{"compound": "cesium germanium tribromide", "space_group": "Ama2, No. 40", "method": "a learned potential, harmonic, on a structure that the potential relaxed and DFT didn't", "lowest zone-center optical phonon frequency (MLIP, imaginary shown as negative) [cm⁻¹]": -12, "MLIP highest zone-center phonon frequency without the non-analytical correction [cm⁻¹]": 239, "phonon ω_min over cell-doubling q (ML potential, < 0 if imaginary) [cm⁻¹]": -12, "most negative phonon frequency (MLIP, 0 if no imaginary modes) [cm⁻¹]": -12, "phonon ω_max (MLIP) [cm⁻¹]": 249, "measured": "CsGeBr3 (R3m): highest zone-centre phonon = 160 cm⁻¹ (powder, unpolarised Raman)"}
{"compound": "RbCrZrF7", "space_group": "Cmcm", "system": "element: Cr", "method": "PET-OMat, harmonic (on a structure that the potential relaxed and DFT didn't)", "lowest zone-center optical phonon frequency (MLIP, imaginary shown as negative) [cm⁻¹]": -35, "MLIP highest zone-center phonon frequency without the non-analytical correction [cm⁻¹]": 568, "phonon ω_min over cell-doubling q (ML potential, < 0 if imaginary) [cm⁻¹]": -40, "most negative phonon frequency (MLIP, 0 if no imaginary modes) [cm⁻¹]": -40, "phonon ω_max (MLIP) [cm⁻¹]": 591}
{"compound": "Cu8Mn5Sb", "space_group": "Cmmm, No. 65", "method": "PET-OMat, harmonic (on a structure that the potential relaxed and DFT didn't)", "lowest zone-center optical phonon frequency (MLIP, imaginary shown as negative) [cm⁻¹]": 81, "MLIP highest zone-center phonon frequency without the non-analytical correction [cm⁻¹]": 265, "phonon ω_min over cell-doubling q (ML potential, < 0 if imaginary) [cm⁻¹]": 41, "most negative phonon frequency (MLIP, 0 if no imaginary modes) [cm⁻¹]": 0, "phonon ω_max (MLIP) [cm⁻¹]": 266, "⟨ωph⟩ (ML potential) [cm⁻¹]": 165}
{"compound": "Cl3Cs2Tl", "space_group": "P-3m1, No. 164", "method": "PET-MAD, harmonic, on a structure that the potential relaxed and DFT didn't", "lowest zone-center optical phonon frequency (MLIP, imaginary shown as negative) [cm⁻¹]": -44, "MLIP highest zone-center phonon frequency without the non-analytical correction [cm⁻¹]": 133, "phonon ω_min over cell-doubling q (ML potential, < 0 if imaginary) [cm⁻¹]": -54, "most negative phonon frequency (MLIP, 0 if no imaginary modes) [cm⁻¹]": -54, "phonon ω_max (MLIP) [cm⁻¹]": 158}